[r2SCAN] In3Bi2 (P-3m1, trigonal): density of states within about 0.2 eV of the Fermi level = 0.362 states/eV per atom
[r2SCAN+rVV10] SrPt3Zn2 (P6/mmm, hexagonal) (remark: doubtful: it includes the strain energy of another functional's geometry): energy of formation = -0.81 eV per atom
[PET-OMAD-S (machine-learned potential)] KBC (P-6m2) (remark: without LO-TO splitting): top optical phonon = 932 cm⁻¹
[HSE06+D3] HgAlSBr (P3m1, trigonal), on the lattice of HgAlSCl: mean distance to the nearest neighbour = 2.591 Å, mean distance from the Br site to its first shell of neighbours = 2.223 Å
[PBEsol] SrCaPd2Ga2 (P-3m1), on the lattice of SrCaAu2Ga2 (remark: without LO-TO splitting): top optical phonon = 213 cm⁻¹
[PET-OMat-S (machine-learned potential)] SrPt3Cu2 (P6/mmm, hexagonal): volume = 17.8 Å³ per atom
[r2SCAN] Sr2K2NiO2Se2 (I4/mmm, tetragonal) (remark: doubtful): shear modulus (Hill average) = 31.03 GPa, Young's modulus (Hill average) = 77.96 GPa, elastic constant C11 = 96.60 GPa, elastic constant C12 = 51.33 GPa, elastic constant C13 = 24.46 GPa, elastic constant C33 = 90.99 GPa
[B1WC] HgIn2Se4 (P-42m): calculated band gap = 1.49 eV [experimental value: HgIn2Se4 (I-4): band gap 1.58 eV (experimental column of Table 2)]
[r2SCAN] β-cristobalite-type GeO2 (I-42d), -1.2% uniaxial strain along [001]: energy relative to the unstrained cell = 0.268 meV/atom, uniaxial stress, positive in tension = -0.402 GPa
[LAK] Zr2RhZn (Fm-3m): density of states within about 0.2 eV of the Fermi level = 0.882 states/eV per atom, mean Fermi velocity = 3.439 10⁵ m/s
[HSE06] magnesium tin nitride (MgSnN2) (Cm, monoclinic), on the lattice of MgGeN2: calculated smallest direct gap = 2.326 eV [experimental value: unstrained MgSnN2 (alloy, Fm-3m): band gap 2.3 eV]
[PBEsol] K2LaYO4 (P2/m, monoclinic), +3.38% shear strain between [010] and [001]: energy relative to the unstrained cell = 1.970 meV/atom, shear stress = 1.101 GPa
[r2SCAN] Ta2Se5 (C2/m, monoclinic): volume = 34.4 Å³ per atom
[HISS+SOC] Ba2Ga3Si (P-6m2): calculated band gap = 0.00 eV
[r2SCAN] Nb5Ag (Cmmm, orthorhombic), +1.5% uniaxial strain along [100]: longest distance from Nb to its first shell of neighbours = 3.355 Å, mean transverse strain = -0.473 %
[TM] Ni2CuIn4 (I4/mmm, tetragonal) (remark: doubtful): density of states within about 0.2 eV of the Fermi level = 0.379 states/eV per atom